DFT results

Ca2SO (space group P4/mmm) was studied in SevenNet-0 (machine-learned potential), where its compression modulus equals 67 GPa.

Within PET-OMat-S (machine-learned potential), NbAlC2 (space group P4/mmm) is found to have a volume per atom of 10.8 Å3/atom.

Ti3V3Al2C4 (space group P3m1) (on the lattice of Ti3Nb3Al2C4) was studied in DFT (PBE), where its N(E) within ~0.4 eV of E_F equals 0.458 states/eV per atom.

Mo₂Co (space group No. 225) (under 6 GPa pressure) was studied in DFT (LDA), where its N(E) within ~0.2 eV of E_F equals 1.203 states/eV per atom and its ⟨v_F⟩ equals 3.550 10⁵ m/s.

AuCu₃Sn₄ (space group No. 5) ((001) biaxial strain, ε = +1%) was studied in PBE+D3(BJ), where its computed bandgap energy equals 0.00 eV.

Within DFT (PBEsol), Pb₂Sn₄Se₃Te₃ (space group No. 10) ((001) biaxial strain, ε = -3.6%) is found to have a strain energy per atom of 16.23 meV per atom and a mean biaxial stress (tension positive) of -2.399 GPa.

B2 cobalt aluminide was studied in SevenNet-0 (machine-learned potential), where its volume per atom equals 11.6 Å3/atom.

Within DFT (r2SCAN), ZnSnO3 (space group Cm) (remark: doubtful: it includes the strain energy of another functional's geometry) is found to have an E_form of -1.60 eV per atom.

LiBiTi₂O₆ (space group No. 25) was studied in DFT (PBEsol) (remark: doubtful: it includes the strain energy of another functional's geometry), where its E_form equals -2.49 eV per atom.

W₃SO₁₂ (space group No. 99) (under 4 GPa pressure) was studied in DFT (PBEsol), where its computed lowest direct band-gap energy E_dir equals 0.754 eV.

B₂Al₂N₃P (space group No. 6) was studied in DFT (PBEsol), where its ε_s equals 12.9.

ZB gallium(III) arsenide was studied in DFT (PBE), where its computed bandgap energy equals 0.17 eV. As measured, it has a band gap of 1.42 eV (300 K, bulk).

A sheet of Cd2SSe was studied in revTPSS (remark: doubtful), where its EA equals 4.57 eV.

Within DFT (r2SCAN), Zr₂NbCN₂ (space group No. 6) is found to have a volume per atom of 12.8 Å3/atom.

Within DFT (PBEsol), Fe₂GeC₄ (space group No. 227) is found to have a computed bandgap energy of 0.00 eV.

Pd3Ru2NiSi3 (space group Pm) was studied in SevenNet-l3i5 (machine-learned potential), where its Voigt–Reuss–Hill shear modulus equals 49.43 GPa, its aggregate Young's modulus Y (VRH) equals 137.8 GPa, its isotropic Poisson ratio (VRH) equals 0.394, its longitudinal wave speed c_L in a polycrystal equals 5.630 km s⁻¹, its polycrystalline transverse sound velocity equals 2.352 km s⁻¹ and its Debye temperature from elastic wave velocities equals 330.9 K.

Within DFT (PBE), monoclinic zirconium oxide is found to have a min. O–1NN distance of 2.059 angstrom and a maximum first-shell bond length around oxygen of 2.298 angstrom.

Within TPSS, Sr₂TiIrO₆ (space group No. 123) is found to have a computed bandgap energy of 0.00 eV.

Within PBE+U, Gd₂CoSi₂ (space group No. 12) is found to have a volume per atom of 19.5 Å3/atom. In experiments on it, the volume is 19.35 Å³/atom (diffraction).

Within SCAN, β-LiAl (space group Fd-3m) is found to have a N(E) within ~0.2 eV of E_F of 0.128 states/eV per atom.

Ag₃Cu₃Al₂ (space group No. 166) was studied in EAM (force field), where its lowest ω_opt(Γ) (< 0 if imaginary) equals 55.32 cm⁻¹.

LaNbSe₄ (space group No. 88) ((001) biaxial strain, ε = -2%) was studied in PET-MAD-S 1.6 (machine-learned potential), where its volume per atom equals 28.1 Å3/atom.

In₃GaTeSe₃ (space group No. 8) (ε_[001] = -1%, uniaxial) was studied in HSE06@PBE, where its computed bandgap energy equals 0.95 eV.

Within MACE-MPA-0 (machine-learned potential), HfGe₂SiO₈ (space group No. 5) is found to have a compression modulus of 18 GPa.

Within PET-OMAD-S (machine-learned potential), GeBi2S2Te2 (space group I-4m2) is found to have a volume per atom of 29.0 Å3/atom.

Within DFT (PBEsol), Ge3Sb4 (space group P63/m) is found to have an E_form of 0.27 eV per atom.

Within DFT (PBEsol), ordered Ta₀.₂₅Nb₀.₇₅ (space group No. 225) is found to have a compression modulus of 189 GPa.

hexagonal InGaO₃ (space group No. 194) (uniaxial ε_[0001] = +3%, ε_⊥ = 0) was studied in DFT (PBEsol) (remark: without LO-TO splitting), where its top zone-centre optical mode equals 599 cm⁻¹.

Within DFT (PBEsol), Sr₂ZrTiO₆ (space group No. 87) (+1.8% shear deformation between [100] and [001]) (remark: doubtful) is found to have a hole eff. mass (directional harmonic avg.) of 2.029 m_0.

ordered Zr₀.₅Ti₀.₅N (space group No. 123) (ε_[001] = +1.5%, uniaxial) was studied in DFT (PBE) (remark: without LO-TO splitting), where its top zone-centre optical mode equals 556 cm⁻¹.

Lu₂Pb₂O₇ (space group No. 227) was studied in PW91, where its computed lowest direct band-gap energy E_dir equals 1.043 eV.

Within LAK, V₂Se₅ (space group No. 55) (remark: doubtful: it includes the strain energy of another functional's geometry) is found to have an E_form of -0.23 eV per atom.